hybrid DFT (HSE06) gives half-Heusler NiVSb (at 2.5 GPa) a magnetic moment of 0.69 μB/atom.

r²SCAN+rVV10 gives NiRbSbF6 (No. 143) (remark: doubtful: it relaxed to a cell whose proportions differ from the given one's by over 8%) a volume of 15.8 Å³/atom.

hybrid DFT (HSE06) gives Al3InN3P (No. 6) a volume of 13.6 Å³/atom.

PET-OMat-S (machine-learned potential) gives TiHf2Sb (No. 123) a formation energy of -0.29 eV/atom.

hybrid DFT (HSE06) predicts that FeNbW (No. 74) (remark: doubtful) has a volume of 15.5 Å³/atom.

r²SCAN-L predicts that IrAuS2 (No. 166) has a hole mass (harmonic mean over directions) of 0.640 m_e.

DFT (r2SCAN) gives Sr2CaAl3 (P4/mmm) a resistivity times mean free path, ρλ (along c) of 19.40 10⁻¹⁶ Ω m².

hybrid DFT (HSE06) predicts that Ga3Ni2Pt (No. 123) has a lowest optical phonon at the zone centre (negative if imaginary) of 48.03 cm⁻¹.

DFT (r2SCAN) predicts that Mo4Cu3Pt (Fmm2) has a density of states within about 0.2 eV of the Fermi level of 0.642 states/eV per atom.

HISS gives dreyerite (VBiO4) a volume of 14.1 Å³/atom. In the lab, VBiO4 (I41/amd) shows a volume of 14.63 Å³/atom (diffraction).

evGW0@r²SCAN predicts that cubic SrCl2 (+1.2% biaxial strain in the (111) plane) has a calculated smallest direct gap of 8.362 eV. In experiments on unstrained SrCl2 (Fm-3m), the band gap is 7.5 eV.

DFT (r2SCAN) gives ZnPbSSe (No. 156) a density of 6.240 g/cm³, a mean distance to the nearest neighbour of 2.480 Å, a lattice constant a of 4.085 Å, a lattice constant c of 7.065 Å and a mean distance from the Zn site to its 4 nearest neighbours of 2.460 Å.